When the Mn-Co-Ir compound MnCo₂Ir in Fm3̄m is calculated with DFT-r2SCAN, the net magnetic moment is 2.19 μB/atom.
When NiPdF4 in P-1 is calculated with r²SCAN+U, the net magnetic moment is 0.00 μB/atom.
When NbWS5 in Pm is calculated with r²SCAN+rVV10, the net magnetic moment is 0.00 μB/atom.
When the zinc tin oxide Zn₄SnO₅ in Iba2 is calculated with r²SCAN+rVV10, the net magnetic moment is 0.00 μB/atom.
We ran DFT-r2SCAN on MgBe2H6 in C2/c and found that its net magnetic moment is 0.00 μB/atom.
When the iron germanide Fe₃Ge in I4/mmm is calculated with DFT-r2SCAN, the net magnetic moment is 1.96 μB/atom. As measured, Fe3Ge (hexagonal DO19, P63/mmc) has a saturation moment per atom of 1.637 μB (5 K, VSM magnetometry).
We ran r²SCAN+rVV10 on Rb2PdCr2Te4 in Fmmm and found that its net magnetic moment is 0.00 μB/atom.
When the bismuth niobium oxide BiNbO₄ in C2/c is calculated with r²SCAN+rVV10, the net magnetic moment is 0.00 μB/atom.
We ran r²SCAN+rVV10 on BrSe₂ in Pnma and found that its net magnetic moment is 0.00 μB/atom.
When the Y-Mn-Al compound YMn₂Al₂ in I4/mmm is calculated with DFT-r2SCAN, the net magnetic moment is 0.00 μB/atom.
When the barium mercury fluoride Ba₂HgF₆ in Cmce is calculated with DFT-r2SCAN, the net magnetic moment is 0.00 μB/atom.
When V2WO7 in P21/c is calculated with r²SCAN+U+rVV10 (remark: the magnetic order is undecided), the net magnetic moment is 0.00 μB/atom.
When the barium magnesium selenide BaMgSe₂ in Pnma is calculated with r²SCAN+rVV10, the net magnetic moment is 0.00 μB/atom.
We ran DFT-r2SCAN on the calcium scandium oxide Ca₂Sc₂O₅ in Pnma and found that its net magnetic moment is 0.00 μB/atom.
We ran DFT-r2SCAN on the copper tantalum oxide Cu₄TaO₄ in P1 and found that its net magnetic moment is 0.00 μB/atom.
We ran DFT-r2SCAN on AlFeGaN₄Sc in P3m1 (remark: the magnetic order is undecided) and found that its net magnetic moment is 0.00 μB/atom.